First-principles data

RuW<sub>7</sub> (Im-3m), uniaxially strained by -1.6% along [111] | GFN1-xTB (tight binding) | strain energy 5.651 meV per atom | uniaxial stress (tension positive) -7.227 GPa
ZrSn2S6 (P-3m1) | r2SCAN | electron effective mass m* 0.63 m₀
In<sub>6</sub>GaN<sub>2</sub>As<sub>5</sub> (R3m) | PBEsol | cell volume per atom 23.5 Å³/atom
ordered Mo<sub>0.25</sub>W<sub>0.75</sub>S<sub>0.5</sub>Se<sub>1.5</sub>, 2D slab, biaxial in-plane strain ε = +1.5% | PBE (remark: doubtful) | E<sub>vac</sub> − E<sub>CBM</sub> 3.79 eV
Ti3Co3Ge2Si (P-6), at 8 GPa | PBEsol | dilatation ΔV/V -3.796 %
ordered HfS<sub>1.75</sub>Se<sub>0.25</sub> (P3m1), under biaxial strain of -2.25% in the (0001) plane | GW (G0W0@PBE) | theoretical band gap 1.22 eV
CdGa2GeN4 (I-4), +1.5% biaxial strain in the (001) plane | PBEsol | (001) out-of-plane strain -1.725 %
TiAg (P4/nmm) | PBEsol | formation energy -0.08 eV atom⁻¹; vs lab value: formation enthalpy = -3.199 kJ/mol (powder, direct synthesis calorimetry)
Sr<sub>2</sub>BiFeO<sub>6</sub> (Fm-3m) | r2SCAN (remark: not the ground state) | density of electronic states g(E) within roughly 0.2 eV on either side of the Fermi level 0.055 states/eV per atom | near-E<sub>F</sub> spin polarization 51.93 % | isotropic shear modulus μ (Hill approximation) 78.26 GPa | modulus of elasticity (Hill average) 199.7 GPa | C<sub>11</sub> 253.2 GPa | C<sub>12</sub> 96.23 GPa
ordered InGa<sub>0.5</sub>Al<sub>0.5</sub>S<sub>3</sub> (P-6m2) | GLLB-SC | hole effective mass m<sub>h</sub>* harmonically averaged over directions 0.362 m₀
YSc<sub>2</sub>In<sub>2</sub>N<sub>5</sub> (P-1) | SevenNet-l3i5 (machine-learned potential) | isotropic shear modulus μ (Hill approximation) 87.88 GPa | modulus of elasticity (Hill average) 224.9 GPa | Γ-point frequency of the computational cell's topmost phonon branch 566.1 1/cm | relative energy vs. C2/m ordering 7.899 meV per atom | Poisson's ratio (Hill) 0.280 | longitudinal wave velocity of the polycrystalline aggregate 6.816 km s⁻¹
SiWO<sub>5</sub> (I4mm) | PET-OMAD-S+D3(BJ) (machine-learned potential) | cell volume per atom 14.6 Å³/atom
AgCrSe<sub>2</sub> (silver chromium diselenide) (R3m), under biaxial strain of -0.5% in the (0001) plane | PBE | magnetization M 0.75 Bohr magnetons per atom; vs lab value: unstrained AgCrSe2 (hexagonal delafossite-type, polar R3m): saturation moment per atom = 0.7 μB (single crystal, in a saturating field, pulsed-field magnetization)
Hf2ZrS4Se2, sheet, +3.2% uniaxial strain along a shortest lattice vector | HSE06@PBE | E<sub>vac</sub> − E<sub>CBM</sub> 4.61 eV
In3GaSbP3 (R3m), -1% biaxial strain in the (0001) plane | PBE | theoretical band gap 0.00 eV
ordered CdSn<sub>0.5</sub>Ge<sub>0.5</sub>O<sub>3</sub> (R3) | SevenNet-0 (machine-learned potential) (remark: without LO-TO splitting) | highest Γ-point phonon frequency 596 1/cm
HfTaSi<sub>2</sub> (R-3m) | PET-OMat-S (machine-learned potential) | C<sub>44</sub> 106.9 GPa | Poisson's ratio (Hill) 0.363 | longitudinal wave velocity of the polycrystalline aggregate 4.577 km s⁻¹ | aggregate shear-wave velocity V<sub>S</sub> 2.124 km s⁻¹ | Debye temperature (elastic) 271.6 K
AgCu<sub>2</sub>Sb (F-43m) | PBEsol | theoretical band gap 0.00 eV
K<sub>2</sub>RbBiCl<sub>6</sub> (Fm-3m), at 1.5 GPa | PET-OMAD-S (machine-learned potential) | cell volume per atom 34.5 Å³/atom
ordered In<sub>0.5</sub>Sc<sub>0.5</sub>N (P-4m2) | r2SCAN | theoretical band gap 1.65 eV
K<sub>2</sub>WF<sub>4</sub>Cl<sub>2</sub> (P4/mmm) | PBE | density of electronic states g(E) within roughly 0.2 eV on either side of the Fermi level 0.902 states/eV per atom
AlB<sub>6</sub>N<sub>6</sub>Sb (Fmm2) | LDA | density of electronic states g(E) within roughly 0.4 eV on either side of the Fermi level 0.102 states/eV per atom
beta-gallium selenide | rev-vdW-DF2 | lattice parameter a 3.789 Å | cell length c 16.10 Å | density 4.934 g/cm³ | mean nearest-neighbour distance 2.468 Å; vs lab value: a = 3.755, c = 15.94 Å (hexagonal), density = 5.03 g/cm³ (hexagonal)
Li<sub>2</sub>ZrTeO<sub>6</sub> (R3) | LDA (remark: doubtful: it includes the strain energy of another functional's geometry) | formation energy -2.48 eV atom⁻¹